DFT results

Calculations on NiSi3P4 in I-42m with r2SCAN yield an a-axis lattice constant of 5.163 Å, a lattice parameter c of 10.36 Å, a theoretical density of 3.209 g/cm^3, a mean nearest-neighbor separation of 2.194 Å, a shortest Ni–neighbor distance in the first coordination shell of 2.150 Å and a maximum first-shell Ni–neighbour separation r_max of 2.150 Å. As measured, it has a = 5.16, c = 10.35 Å.

Calculations on fluorite CdF₂ ((001) in-plane biaxial strain of +1.6%) with AM05 yield an atomic volume of 14 A^3/atom. Measurements on unstrained CdF2 (Fm-3m) find a volume of 13.03 Å³/atom (diffraction).

With PBEsol, we obtain for Cu3Au-type Pt₃Zn a DOS within ~0.4 eV of EF of 0.762 states/eV per atom, a modulus of rigidity (Hill average) of 84.75 GPa, a VRH Young's modulus of 228.2 GPa, an ω_max(Γ) of the simulation cell of 220.5 cm^-1, a ν_VRH of 0.346 and an aggregate compressional wave velocity VP of 4.406 km/s.

Calculations on Li₅Zr₂ in #166 with PET-OMat-S (machine-learned potential) yield a modulus of rigidity (Hill average) of 12.52 GPa, a VRH Young's modulus of 32.51 GPa, an elastic stiffness coefficient c11 of 48.34 GPa, an elastic stiffness coefficient c12 of 17.65 GPa, an elastic stiffness coefficient c13 of 12.85 GPa and an elastic stiffness coefficient c33 of 58.64 GPa.

With PET-OMat-S (machine-learned potential), we obtain for AlWC₂ in #187 an atomic volume of 12 A^3/atom.

Calculations on L12 LuPt₃ with PBE yield an atomic volume of 17 A^3/atom. When it is measured, the volume is 16.33 Å³/atom (diffraction).

With PET-OMAD-S (machine-learned potential), we obtain for rock-salt CdS in Fm-3m an E − EWZ of 88.53 meV per atom.

Calculations on Be in #194 (+1.2% [0001] uniaxial strain) with MACE-MPA-0 (machine-learned potential) yield an atomic volume of 8 A^3/atom. Experimentally, unstrained Be (P63/mmc) has a volume of 8.11 Å³/atom (diffraction).

Calculations on γ-TiAl in #123 (+1% [110] uniaxial strain) with PBEsol yield an a-axis lattice constant of 2.803 Å, a lattice parameter c of 4.029 Å, a theoretical density of 3.926 g/cm^3, a mean nearest-neighbor separation of 2.803 Å, a shortest Al–neighbor distance in the first coordination shell of 2.803 Å and a maximum first-shell Al–neighbour separation r_max of 2.836 Å. In the lab, TiAl (tetragonal P4/mmm) shows a = 2.831, c = 4.067 Å (phase in multiphase Ta-doped Ti-Al alloy, XRD Rietveld refinement). In the lab, unstrained TiAl (γ, P4/mmm) shows a density of 3.83 g/cm³.

Calculations on SrPd₂Si₂ in #139 with LDA yield an atomic volume of 18 A^3/atom.

With r2SCAN, we obtain for NaNCO in R3m (-1% biaxial strain in the (0001) plane) an out-of-plane strain ε⊥ for the (0001) orientation of 0.480 %.

With PBEsol, we obtain for In₂AlN₃ in #164 (+2.4% [0001] uniaxial strain) a bulk modulus B of 187 GPa.

With r2SCAN, we obtain for NbRuPtIr in #99 a phonon contribution to the basal-plane electrical resistivity at room temperature of 12.99 μΩ cm, a phonon resistivity ρph parallel to c at room temperature of 42.59 μΩ cm, a total EPC strength λ of 0.427 and an electronic MFP λe (T = 300 K) of 7.297 nm.

Calculations on rutile SnO₂ in #136 ((001) in-plane biaxial strain of +2.25%) with mBJ yield a conduction-band effective mass of 0.29 m_0. In experiments on unstrained SnO2 (P42/mnm), the electron mass is 0.3 m_e (density-of-states).

Calculations on rocksalt AgCl with PET-OMAD-S (machine-learned potential) yield a bulk modulus B of 53 GPa. When it is measured, the bulk modulus is 44.17 GPa (rock salt, single crystal, from stiffness constants).

With PBEsol, we obtain for ordered Cd₀.₅Zn₀.₅S in #115 (external pressure of 1 GPa) (remark: without LO-TO splitting) a highest phonon wavenumber at q = 0 (without LO–TO splitting) of 312 cm^-1.